Computed values

With PET-OMat-S+D3(BJ) (machine-learned potential), we obtain for CuSiO₃ [Pmma, no. 51] (-3% uniaxial strain along [010]) (remark: not the ground state; without LO-TO splitting) a top zone-centre optical mode of 959 cm^-1. Calculations on CdO [Fm3̄m, no. 225] (+2.4% biaxial strain in the (001) plane, other dimensions held) with PBEsol (remark: without LO-TO splitting) yield a top zone-centre optical mode of 263 cm^-1. Measurements on unstrained CdO (rocksalt, Fm-3m) find a highest zone-centre phonon of 262 cm⁻¹ (infrared measurements). With PET-MAD-S 1.6 (machine-learned potential), we obtain for LiClF₂ [P6₃/mmc, no. 194] (remark: without LO-TO splitting) a top zone-centre optical mode of 563 cm^-1. Calculations on HfPdCuIn [F4̄3m, no. 216] (+4.5% biaxial strain in the (110) plane, other dimensions held) with HSE03 (remark: without LO-TO splitting) yield a top zone-centre optical mode of 140 cm^-1. With CHGNet 0.3.0 (machine-learned potential), we obtain for CrP [I4₁md, no. 109] (on the lattice of VP) (remark: without LO-TO splitting) a top zone-centre optical mode of 201 cm^-1. Calculations on ZnTiO₃ [Cmc2₁, no. 36] (+3% uniaxial strain along [010], other dimensions held) with r2SCAN (remark: without LO-TO splitting) yield a top zone-centre optical mode of 763 cm^-1. With r2SCAN, we obtain for Au₄Al₃ [I4/mmm, no. 139] (remark: without LO-TO splitting) a top zone-centre optical mode of 348 cm^-1. With PBEsol, we obtain for Ti₂SnO₆ [P3̄1m, no. 162] (remark: without LO-TO splitting) a top zone-centre optical mode of 722 cm^-1.